At the HSE06 hybrid DFT level, ordered InP₀.₂₅As₀.₂₅Sb₀.₅ [R3m, #160] (at 1.5 GPa) shows a cell volume per atom of 30.1 Å³ per atom.
According to BEEF-vdW, Zr₃S₃Se₂Te [P3m1, #156] (-0.8% (0001) biaxial strain) has a cell volume per atom of 26.6 Å³ per atom.
According to PET-OMAD-S (machine-learned potential), ordered LaTlS₀.₅Se₁.₅ [P3m1, #156] has a cell volume per atom of 29.9 Å³ per atom.
According to r2SCAN meta-GGA, Sc₄Co [I4/m, #87] (+0.5% (100) biaxial strain) has a cell volume per atom of 21.0 Å³ per atom.
According to MS-PBEl, TiVCr₄ [F4̄3m, #216] has a cell volume per atom of 12.7 Å³ per atom.
According to HSE06 hybrid DFT, Ca₆AlPbO₂ [Fm3̄m, #225] has a cell volume per atom of 22.7 Å³ per atom.
At the GGA-PBEsol level, Cu2CdSnSe3S [Cm] shows a cell volume per atom of 23.1 Å³ per atom.
According to r2SCAN meta-GGA, Ba₂InO₃Br [P4/nmm, #129] (-2% (001) biaxial strain) has a cell volume per atom of 19.9 Å³ per atom.
According to r2SCAN meta-GGA, ordered Hf₀.₂₅Zr₀.₅Ti₀.₂₅O₂ [I4̄2m, #121] (+1% (001) biaxial strain) has a cell volume per atom of 11.2 Å³ per atom.
At the PET-OMAD-S (machine-learned potential) level, trigonal BaSi2 [P-3m1] (at 6 GPa) shows a cell volume per atom of 22.3 Å³ per atom. Experimentally, BaSi2 (P-3m1) at ambient pressure has a volume of 25.20 Å³/atom (diffraction).
According to GGA-PBEsol, InTaO₄ [C2/m, #12] has a cell volume per atom of 14.2 Å³ per atom. As measured, InTaO4 (P2/c) has a volume of 11.98 Å³/atom (diffraction).
At the r2SCAN meta-GGA level, AgC₂N₃ [Pnma, #62] (ε_[001] = -1%, uniaxial) shows a cell volume per atom of 14.7 Å³ per atom. When unstrained AgC2N3 (Pnma) is measured, the volume is 14.53 Å³/atom (diffraction).
According to SCAN+rVV10, BClBrI [P2₁/m, #11] (at 3 GPa) has a cell volume per atom of 25.9 Å³ per atom.
At the PET-MAD-S 1.6 (machine-learned potential) level, Zr₃C₂ [P3̄m1, #164] shows a cell volume per atom of 16.0 Å³ per atom.
According to GGA-PBEsol, Cr₂Pt₃ [I4/mmm, #139] has a cell volume per atom of 13.5 Å³ per atom.
At the r2SCAN+D3(BJ)-ATM level, ordered AgGa₀.₅Al₀.₅O₂ [Pmma, #51] shows a cell volume per atom of 11.4 Å³ per atom.